DFT results

Crystal	Space group	System	Functional	Volume [Å³/atom]	measured
FeGa2O4	#74	-	r²SCAN+U	10.4	-
MnIr2B	#160	-	r²SCAN	12.4	-
Ta13Ge2	#58	nonmagnetic calculation	r²SCAN	17.7	-
Ba3SrO3	#12	-	r²SCAN	27.7	-
Al2O3(CO2)	#194	-	r²SCAN+rVV10	11.3	-
ordered Ga0.5Al1.5Te3	#62	nonmagnetic calculation	r²SCAN+rVV10	31.3	-
Zr3O7	#12	-	r²SCAN+rVV10	11.9	-
CuFeO(OH)2F	P-1	-	r²SCAN+U+rVV10	8.8	-
Cu3ZnO4	#8	-	r²SCAN	11.1	-
Zr3CoC3	#47	-	PBEsol	12.8	-
FeRhBe2	#225	-	PBEsol	9.8	-
CrFeGe	Pmmn	-	r²SCAN	13.4	-
NiSi2S5	Cmcm	no spin	r²SCAN+rVV10	24.4	-
YCuMgO3	#14	-	r²SCAN	13.7	-
Ti6IrCu	#115	-	r²SCAN	15.5	-
AlCr2TiN4	#123	-	r²SCAN	8.9	-
Ga4AlAs5	I-4m2	-	r²SCAN	22.8	-
Cu2GeSb2S6	#9	nonmagnetic calculation	optB86b-vdW	23.6	-
HfSe	P-3m1	no spin	r²SCAN+rVV10	24.2	-
K2Ca2NClF2	#166	-	r²SCAN	18.8	-
CrNi2Ga2	#164	-	r²SCAN	13.8	-
CaBi2TeSe3	#156	-	r²SCAN	30.5	-
MnFeAl3Si	#136	nonmagnetic calculation	r²SCAN	12.2	-
Ti2Ta2N3	R-3m	-	r²SCAN	11.2	-
full-Heusler ScCo2Si	-	-	r²SCAN	12.5	-
Cu5O4F	P-1	-	r²SCAN	11.0	-
InF3	R-3c	-	r²SCAN	14.8	volume 15.19 Å³/atom (diffraction)
CuSc3O6	#146	-	r²SCAN	11.1	-
Mg2Ga2O3	#6	-	r²SCAN	11.8	-
GaSi3	P-3m1	-	r²SCAN	20.3	-
Mg5O3	#129	-	r²SCAN	12.4	-
FeIn2Se3S	P63/mmc	-	r²SCAN+rVV10	23.0	-